Simulation summary

ScTi5 [P-62m] by PET-OMAD-S (machine-learned potential) -> average volume per atom 18 Å³/atom
orthorhombic Al2O5Zr [Cmcm], biaxial ε∥ = -1%, (001) plane by OFR2 -> average volume per atom 11 Å³/atom
rhombohedral PbSn [R-3m], -1% uniaxial deformation along [1-100] by r2SCAN+SOC -> N(E) within ~0.2 eV of EF 0.136 states/eV per atom
CrB-type SiY [Cmcm], -1.6% uniaxial deformation along [100] by hybrid DFT (HSE06) (remark: without LO-TO splitting) -> top zone-centre optical mode 347 cm⁻¹
Ta4GeC2P [P-6m2] by hybrid DFT (HSE06) (remark: doubtful: it includes the strain energy of another functional's geometry) -> ΔHf -0.8 eV/atom
tetragonal AgLaSi [I41md], biaxial ε∥ = -1.2%, (001) plane by DFT (r2SCAN) -> average volume per atom 23 Å³/atom
trigonal BeCdSSe [P3m1] by mTASK -> calculated bandgap 2.4 eV
MgCd2Zn3Te6 [P3m1] by DFT (PBEsol) (remark: without LO-TO splitting) -> top zone-centre optical mode 277 cm⁻¹
monoclinic BrI2Sc [Cm] by rVV10 (remark: without LO-TO splitting) -> top zone-centre optical mode 322 cm⁻¹
trigonal As2H2O6Zr [P-3m1] by rVV10 (remark: doubtful: two programs disagree under rVV10) -> calculated bandgap 3.7 eV
monoclinic AgCNO [P21/m] by r2SCAN+D3(BJ) (remark: without LO-TO splitting) -> top zone-centre optical mode 2280 cm⁻¹ [experimental value: highest zone-centre phonon = 2152 cm⁻¹ (powder, FT-IR absorption)]
monoclinic Al2Ga2P3Sb [C2], under 1.5 GPa by DD-RSH-CAM (remark: doubtful: the k-points may have missed a band edge, or a crossing of bands) -> calculated bandgap 1.8 eV
δ-Al3Ni2 [P-3m1] by PET-OMat-S (machine-learned potential) -> frequency of the lowest Γ-point optical mode (negative values denote imaginary frequencies) 193.1 cm⁻¹
orthorhombic Ge3TaTi2 [Pmmm] by HSE12s (remark: without LO-TO splitting) -> top zone-centre optical mode 292 cm⁻¹
rhombohedral Ga3InSb4 [R3m] by PET-MAD-S 1.6 (machine-learned potential) -> ΔHf -0.2 eV/atom
orthorhombic CdHg2Te5Zn2 [Imm2] by DFT (PBEsol) -> Hill-averaged shear modulus GH 17.04 GPa, Young's modulus (Voigt–Reuss–Hill average) 45.36 GPa, polycrystalline Poisson's ratio ν (Hill average) 0.331, vL (polycrystal) 3.170 km s⁻¹, vt (polycrystal) 1.593 km s⁻¹, Debye temperature ΘD from the average sound velocity 168.0 K